Crystal & Symmetry & System & Functional & Remark & Result & measured \\
\hline
Pd4AlHfCd2 & P4/mmm & superlattice with a 1 + 1 repeat & optB86b-vdW & doubtful: it includes the strain energy of another functional's geometry & energy of formation -0.58 eV/atom & - \\
ordered MoAs0.5P0.5 & Pmm2 & superlattice with a 1 + 1 repeat & OFR2 & doubtful: it includes the strain energy of another functional's geometry & energy of formation -0.47 eV/atom & - \\
SmLiTeSe & R3m & superlattice with a 1 + 1 repeat & GGA-PBEsol & - & density of states within about 0.4 eV of the Fermi level 2.046 states/eV per atom; spin polarisation near the Fermi level 89.41 %; largest spin moment on one atom 5.255 μB & - \\
AlCo4Mn2Ge & P4/nmm & superlattice with a 2 + 2 repeat & PET-OMat-S (machine-learned potential) & - & bulk modulus 212 GPa & - \\
TbCsS2 & R-3m & - & PBEsol+D3 & - & net moment 1.50 μB/atom & - \\
Mg4CaBaSb4 & Cmme & superlattice with a 2 + 2 repeat & GGA-PBEsol & - & volume 28.6 Å³/atom & - \\
Sn2Ni2CaSrGe4 & Aem2 & superlattice with a 2 + 2 repeat & GGA-PBEsol & - & calculated band gap 0.00 eV & - \\
Sn2Nb3Hf3 & R32 & superlattice with a 1 + 1 repeat & GGA-PBEsol & - & energy of formation -0.22 eV/atom & - \\
WTaAs2 & P21/c & superlattice with a 2 + 2 repeat & PET-OMat-S (machine-learned potential) & - & bulk modulus 166 GPa & - \\
GaInTa2Hf2 & P2/c & superlattice with a 2 + 2 repeat & GGA-PBEsol & - & energy of formation -0.11 eV/atom & - \\
In2Ni2Co2CdMg & P-4m2 & superlattice with a 1 + 1 repeat & PBEsol+SOC & - & calculated band gap 0.00 eV & - \\
Zn2RhMn & P4/mmm & - & MACE-MPA-0 (machine-learned potential) & - & elastic constant C44 92.04 GPa; highest zone-centre vibration of the computed cell 244.8 cm⁻¹; Poisson's ratio (Hill average) 0.335; longitudinal speed of sound in a polycrystal 4.917 km/s; transverse speed of sound in a polycrystal 2.451 km/s; elastic Debye temperature 339.5 K & - \\
Ag2SiTeSe2 & Cmc21 & - & mBEEF & doubtful: it includes the strain energy of another functional's geometry & energy of formation -0.24 eV/atom & - \\
Zn2Ir2VTiMg2 & P-4m2 & superlattice with a 1 + 1 repeat & r²SCAN & - & density 9.361 g/cm³; mean distance to the nearest neighbour 2.653 Å; lattice constant a 4.363 Å; lattice constant c 6.176 Å; mean distance from Ti to its 8 nearest neighbours 2.708 Å; mean distance from V to its 8 nearest neighbours 2.638 Å & - \\
cubic sodium niobate & - & - & r²SCAN & - & volume 12.3 Å³/atom & volume = 12.24 Å³/atom (diffraction) \\
D03 GaFe3 & - & - & r²SCAN & doubtful: it includes the strain energy of another functional's geometry & energy of formation -0.05 eV/atom & - \\